compound; space group; system; theory; remark; theoretical band gap Eg [eV]; experiment
InGa5Se6; Cm, No. 8; -; HSE06@PBE; -; 1.53; -
Sn3SSeTe(11-20) surface; P3m1, No. 156; thickness t = 4.2 Å; GGA-PBEsol; -; 1.12; -
ordered In0.5Al0.125Ga0.375S0.375Se0.625; Pm, No. 6; -; HSE06@PBE; -; 1.44; -
ZnSnI5Br; -; sheet; HSE06@PBE; -; 1.72; -
Ga2Sc3InN6; Cm, No. 8; -; GGA-PBEsol; -; 1.21; -
SnGeSi4O12; C2, No. 5; -; HSE06@PBE; -; 5.59; -
ordered Sn0.5Si0.5O2; P321, No. 150; -; HSE; -; 4.17; -
scheelite-type PbWO4(001) surface; -; thickness t = 11.6 Å; HSE06@PBE; doubtful: the step to a band edge, which was taken from another method's bands, may not hold here; 3.96; bulk PbWO4 (I41/a): band gap = 4.7 eV (thermoluminescence and photocurrent)
In4Ga2Al3Sb3As6; Cm, No. 8; -; HSE; -; 0.37; -
zincblende InSb(110) surface; F-43m, No. 216; thickness t = 11.7 Å; GGA-PBE; -; 0.50; bulk InSb (sphalerite, F-43m): band gap = 0.17 eV (300 K, direct)
Ta5V; P2/m, No. 10; -; GGA-PBEsol; -; 0.00; -
ordered Sn0.25Ge0.75S0.375Se0.625; Pm, No. 6; free-standing 2D crystal, 2 ML; HSE06@PBE; -; 1.40; -
In3Al2GaP3As3; Cm; -; PBE0@PBE; -; 2.45; -
ordered W0.5Mo0.5Se2; Pmmn, No. 59; free-standing 2D crystal, 2 ML; GGA-PBE; -; 1.18; W0.5Mo0.5Se2 (monolayer, P63/mmc): optical gap = 1.57 eV (monolayer, 300 K, photoluminescence)
YSc2GaN4; P1, No. 1; -; r²SCAN; -; 1.06; -
rocksalt YN; -; -; HSE06@PBE; -; 1.26; band gap = 1.5 eV